First-principles data

compound	symmetry	system	method	volume [Å3/atom]	lab value
Na2MgSnSe4	P2/c, no. 13	-	r2SCAN+rVV10	23.1	-
Mn3FeP4	Cc, no. 9	-	r2SCAN meta-GGA	11.8	-
CaLu2O4	P2/m, no. 10	-	r2SCANh	14.9	CaLu2O4 (Pnma): volume 13.29 Å³/atom (diffraction)
VB4	Immm, no. 71	-	DFT (PBE)	7.9	-
IrPtCu2Zn4	P4/mmm, no. 123	-	r2SCAN meta-GGA	13.2	-
CsBaLa3Sb2TeSeS	R3m	-	HSE06 hybrid DFT	36.8	-
Rh2Ge	I4/mmm	-	r2SCAN meta-GGA	13.9	Rh2Ge (Pnma): volume 13.73 Å³/atom (diffraction)
LuBiF6	Pmc2_1, no. 26	-	r2SCAN meta-GGA	12.8	-
magnesium tetrafluoroborate	P-3m1, no. 164	-	r2SCAN+rVV10	11.2	-
LiTbO2	R-3m, no. 166	-	r2SCAN meta-GGA	12.4	-
NbCo2Pt	P4/mmm	-	r2SCAN+rVV10	13.1	-
B33 HfPt	Cmcm, no. 63	-	r2SCAN meta-GGA	18.7	HfPt (Pm-3m): volume 16.85 Å³/atom (diffraction)
C5H2N3Cl	P1, no. 1	-	PBE+D3	13.3	-
cubic sodium thioantimonate	-	-	DFT (PBE)	23.9	Na3SbS4 (P-421c): volume 23.39 Å³/atom (diffraction)
CaZr3Co2Si4	Cm, no. 8	-	r2SCAN meta-GGA	16.6	-
LiSc2Ag	P4/nmm, no. 129	-	DFT (PBE)	20.5	-
NaCdVO4	Cmcm, no. 63	-	r2SCAN meta-GGA	13.4	volume 13.19 Å³/atom (diffraction)
NaPbSbTe3	Pmn2_1, no. 31	-	r2SCAN+rVV10	32.3	-
Ba2Mn3CoAs4	C2/m	-	r2SCAN meta-GGA	22.7	-
CaAu2In	Cmcm	no spin	DFT (PBE)	23.3	-
Cs2SrMgBi2	Ibam, no. 72	-	r2SCAN+rVV10	43.3	-
lithium metaborate	R3, no. 146	-	r2SCANh	11.0	LiBO2 (P21/c): volume 9.26 Å³/atom (diffraction)
MnAlSi	Amm2	-	DFT (PBE)	12.3	-
Sr2CaWO6	Imm2, no. 44	-	r2SCAN meta-GGA	14.2	Sr2CaWO6 (P21/c): volume 13.84 Å³/atom (293 K, diffraction)
Se11Br2	C2, no. 5	-	r2SCAN+rVV10	28.0	-
LiMg2NiO4	P4/mmm	-	r2SCAN+U	8.8	-
NbOs	Pm-3m, no. 221	-	r2SCAN meta-GGA	16.0	-
Ba2Ca(BO3)2	C2/m, no. 12	-	r2SCAN meta-GGA	13.9	volume 13.76 Å³/atom (diffraction)
V3B	Pm-3n, no. 223	-	r2SCAN meta-GGA	11.2	-
Li5Nb3O6F2	Cm, no. 8	spin polarisation off	r2SCAN meta-GGA	10.8	-
LiBaBi	P-6m2, no. 187	-	r2SCAN+rVV10	33.3	-
alpha-quartz germanium dioxide	P3_121, no. 152	spin polarisation off	r2SCAN meta-GGA	13.6	GeO2 (P3221): volume 13.53 Å³/atom (diffraction)